Computed values

Formula; Symmetry; Case; lab value; Theory; Remark; Volume per atom [Å3/atom]
cubic Mo; Fd-3m, #227; -; Mo (Im-3m): volume = 15.58 Å³/atom (diffraction); DFT (PBEsol); -; 15.9
LiAu2F6; P321; -; -; DFT (PBEsol); -; 14.2
rhombohedral Ga6Al2P5Sb3; R3m, #160; ε_biax = -1.6% in the (11-20) plane; -; PET-OMAD-S (machine-learned potential); -; 22.7
monoclinic zirconium molybdenum silicide (Zr2MoSi2); C2/m, #12; -; -; DFT (PBEsol); -; 17.1
Sc3TaSn2; P-3m1; -; -; DFT (r2SCAN); -; 21.2
C40 TiSi2; P6222, #180; ε_biax = -2% in the (10-10) plane; unstrained TiSi2 (Fddd): volume = 14.14 Å³/atom (diffraction); r2SCAN+D3(BJ); -; 13.2
orthorhombic Cu2HgSiO4; Pmn21, #31; -; -; MACE-MPA-0 (machine-learned potential); -; 12.7
Ba3Mg2Cu2As4; P-3m1; -; -; SevenNet-l3i5+D3(BJ) (machine-learned potential); -; 25.4
hexagonal strontium gold arsenide (SrAuAs); P-6m2, #187; external pressure of 1 GPa; -; DFT (r2SCAN); -; 24.5
monoclinic barium indium telluride (Ba2InTe4); P21/m, #11; ε_biax = +3% in the (001) plane; -; DFT (PBEsol); -; 37.8
tetragonal nickel aluminum germanide (Ni7AlGe2); I4/mmm, #139; ε_biax = -0.75% in the (001) plane; -; DFT (PBEsol); -; 12.1
tetragonal yttrium nickel silicide (Y2Ni5Si2); P4/mmm, #123; -; -; hybrid DFT (HSE06); -; 14.5
cubic UV2 intermetallic; Fd-3m, #227; +1.5% strain applied along the [001] axis; -; MACE-MPA-0 (machine-learned potential); -; 16.3
monoclinic ordered RuGe0.5Si0.5; P21, #4; ε_biax = +2.4% in the (010) plane; -; DFT (r2SCAN); -; 14.0
tetragonal barium strontium cobalt phosphide (BaSrCo4P8); P4/mmm, #123; ε_biax = +1% in the (001) plane; -; DFT (LDA); -; 16.5
rhombohedral Hg2Zn5S5Se2; R3m, #160; ε_biax = +1.6% in the (0001) plane; -; Stillinger-Weber (force field); -; 22.5
rhombohedral titanium niobium chromium nitride (Ti2Nb2CrN5); R-3m, #166; R-3m ordering, 43% unlike pairs; -; DFT (r2SCAN); doubtful; 9.9
tetragonal strontium molybdenum selenide (Sr3Mo2Se7); I4/mmm, #139; -; -; GAM; -; 28.1
vacancy-ordered double perovskite Cs2TeBr6; Fm-3m, #225; +1.5% strain applied along the [001] axis; unstrained Cs2TeBr6 (Fm-3m): volume = 35.85 Å³/atom (diffraction); PET-MAD-S 1.6 (machine-learned potential); -; 37.7
trigonal V3Ti2Se7Te3; P3m1, #156; -; -; r2SCAN+rVV10; -; 22.8
tetragonal Ti2TaNbNi2Ga10; I4/mmm, #139; -; -; DFT (PBEsol); -; 15.0
orthorhombic Ta3VCo2 intermetallic; Fmm2, #42; -; -; r2SCAN+rVV10; -; 14.5
tetragonal Al2B3N5; I-4m2, #119; -; -; MACE-MPA-0 (machine-learned potential); -; 7.7
C6H12N2PdS4; P-1; -3% biaxial strain in the (100) plane; -; rVV10; -; 10.9
Au2AlBSe4; I-4; -; -; DFT (PBEsol); -; 21.1
orthorhombic IrCoNi2Al4 intermetallic; Fmmm, #69; -; -; DFT (PBEsol); -; 12.1
CaLaRu4Ge4; P4/mmm; -; -; HSEsol; -; 17.9
trigonal indium gallium aluminum nitride (InGa2Al3N6); P3m1, #156; ε_biax = -2.25% in the (0001) plane; -; SevenNet-0 (machine-learned potential); -; 11.5
Sr8TiRuO12; R-3; -; -; DFT (PBEsol); -; 14.5
Ba2SrCaSe3S; C2/m; C2/m order with 50% unlike pairs; -; DFT (r2SCAN); -; 31.7
trigonal SnMg7S6Se2; P3m1, #156; -; -; DFT (PBEsol); -; 24.5
hexagonal tungsten carbide (WC); P63/mmc, #194; -; WC (P-6m2): volume = 10.38 Å³/atom (300 K, diffraction); rSCAN; -; 10.5